Simulation summary

| Formula | Symmetry | Case | Method | Remark | Result | experimental value |
|---|---|---|---|---|---|---|
| MgZn2InGaO6 | No. 6 | - | DFT-r2SCAN | - | calculated minimum direct band gap 1.382 eV | - |
| PbSnZn2Te4 | No. 156 | - | HSE12 | - | calculated minimum direct band gap 1.522 eV; harmonic average of the effective mass of holes over crystal directions 0.398 m0; optical transition energy (median) 4.279 eV | - |
| MnHfF6 | No. 148 | - | TM | doubtful: it includes the strain energy of another functional's geometry | ΔH_f -3.3 eV/atom | - |
| Mo2Pt2Se5Te3 | No. 156 | - | rVV10+SOC | doubtful: the average over energy may be far from the value at the Fermi level itself, and can even change the other way | near-Fermi-level density of states (DOS, window half-width ≈ 0.4 eV) 0.601 states/eV per atom | - |
| SnZn7Se4Te4 | No. 6 | - | r²SCAN+rVV10 | - | cell volume per atom 22 Å^3/atom | - |
| Cu7Ag | No. 225 | same cell size and shape as Pd7Ag | PET-OMAD-S (machine-learned potential) | - | v_L (polycrystal) 3.076 km s⁻¹; isotropic aggregate V_S 1.565 km s⁻¹; Debye temperature (elastic) 212.9 K | - |
| rhombohedral KNbO3 | - | +2.25% [11-20]/[1-100] shear strain | DFT (LDA) | - | strain-induced change in total energy 1.737 meV/atom; shear stress 2.038 GPa | - |
| Mn3FeZn2Al2 | No. 69 | - | optPBE-vdW | - | cell volume per atom 13 Å^3/atom | - |
| Mn2CoInN | No. 123 | - | DFT-PBEsol | - | a-axis lattice constant 3.783 angstrom; c lattice constant 3.918 angstrom; density 8.813 g/cm^3; average nearest-neighbour interatomic distance 2.062 angstrom; minimum first-shell distance around Mn 1.892 angstrom; largest Mn–ligand distance in the first coordination shell 1.892 angstrom | - |
| Ru4CoPt3Al8 | No. 139 | - | r²SCAN-L | doubtful: it includes the strain energy of another functional's geometry | ΔH_f -0.9 eV/atom | - |
| Fe3Ir13 | No. 38 | - | PET-OMat-S (machine-learned potential) | - | cell volume per atom 14 Å^3/atom | - |
| In3Al2P5 | No. 123 | - | DFT-r2SCAN | - | calculated band gap 0.0 eV | In3Al2P5 (alloy, P63mc): band gap 2.23 eV (nanostructure, 300 K, photoluminescence) |